DFT results

DFT-HSE06 gives ZrFe4Si2 (P4_2/mnm) (remark: doubtful) a volume per atom of 14.0 A^3/atom.
DFT-PBEsol gives Zr3AlN (Cmcm) a volume per atom of 17.1 A^3/atom.
r2SCAN+D3(BJ) gives SnGeO3 (Cmcm) a volume per atom of 12.6 A^3/atom.
DFT-r2SCAN predicts that TaNb2Mo5 (Fmmm) has a volume per atom of 16.4 A^3/atom.
DFT-PBEsol gives Zr3Ti2Ag (P4/mmm) a volume per atom of 19.4 A^3/atom.
SevenNet-l3i5 (machine-learned potential) gives KTlCl2 (R3m) a volume per atom of 33.7 A^3/atom.
DFT-PBEsol gives Sn2Cd2S2TeSe (Pmm2) a volume per atom of 24.2 A^3/atom.
PET-OMAD-S (machine-learned potential) predicts that CaIr2In2 (Fmmm) has a volume per atom of 21.3 A^3/atom.
SevenNet-l3i5 (machine-learned potential) predicts that Ni4Pt4Cu (I4/mmm) has a volume per atom of 13.4 A^3/atom.
DFT-r2SCAN gives TiIr5 (Cmmm) a volume per atom of 14.3 A^3/atom.
DFT-PBEsol predicts that Sr2Ta2O7 (C2/m) has a volume per atom of 17.7 A^3/atom. As measured, Sr2Ta2O7 (Cmc21) has a volume of 13.84 Å³/atom (diffraction).
DFT-PBEsol predicts that IrSbP (P2_1/c) has a volume per atom of 18.4 A^3/atom.
PET-OMAD-S (machine-learned potential) gives ScAu2Zn2Ga (P-3m1) a volume per atom of 16.6 A^3/atom.
PET-OMat-S (machine-learned potential) predicts that Si4C3Ge (Pmn2_1) has a volume per atom of 12.7 A^3/atom.
DFT-r2SCAN predicts that K2NiF4-type distrontium stannate (I4/mmm) has a volume per atom of 14.9 A^3/atom.
SevenNet-l3i5 (machine-learned potential) gives RbK2NbO4 (I-42m) a volume per atom of 23.0 A^3/atom.
DFT-PBEsol gives Cu3Ag2Al4 (Imm2) a volume per atom of 14.3 A^3/atom.
PET-OMAD-S (machine-learned potential) gives Y2PdCuAl4 (Amm2) a volume per atom of 18.1 A^3/atom.
DFT-r2SCAN predicts that TaIr2 (I4_1/amd) has a volume per atom of 15.2 A^3/atom.
r2SCAN+D3(BJ) predicts that BiScTe3 (R3m) has a volume per atom of 31.5 A^3/atom.
PET-OMat-S (machine-learned potential) gives Cu6BiPS8 (F-43m) a volume per atom of 19.2 A^3/atom.
rigid-ion Morse (force field) predicts that normal spinel magnesium orthostannate has a volume per atom of 11.6 A^3/atom.
DFT-PBEsol gives LuInSe2 (Cm) (remark: doubtful: it relaxed to a cell whose proportions differ from the given one's by over 8%) a volume per atom of 26.2 A^3/atom.
DFT-PBEsol predicts that Sr4MgZnSb4 (Cm) has a volume per atom of 32.1 A^3/atom.
PET-OMat-S (machine-learned potential) predicts that FeCo4Ni2Pd (Pm) has a volume per atom of 11.6 A^3/atom.
DFT-PBEsol gives strontium carbonate (SrCO3) (P2_1/m) a volume per atom of 13.2 A^3/atom. When SrCO3 (Pnma) is measured, the volume is 12.84 Å³/atom (diffraction).
DFT-PBEsol gives Cu2V2O7 (Fdd2) (remark: not the ground state) a volume per atom of 12.8 A^3/atom. When Cu2V2O7 (Fdd2) is measured, the volume is 12.71 Å³/atom (diffraction).
DFT-PBEsol gives ZrRhPdAl (I-4m2) a volume per atom of 15.7 A^3/atom.
DFT-PBEsol gives brookite titania a volume per atom of 10.6 A^3/atom. Experiment gives it a volume of 10.72 Å³/atom (diffraction).
DFT-HSE06 gives Sr2HgAsSb (Cmc2_1) a volume per atom of 31.3 A^3/atom.
DFT-PBEsol gives Ag2SiSeTe2 (Cmc2_1) a volume per atom of 27.4 A^3/atom.
DFT-r2SCAN predicts that MgNi2Sb (Fm-3m) has a volume per atom of 14.3 A^3/atom. Measurements on MgNi2Sb (Fm-3m) find a volume of 13.84 Å³/atom (diffraction).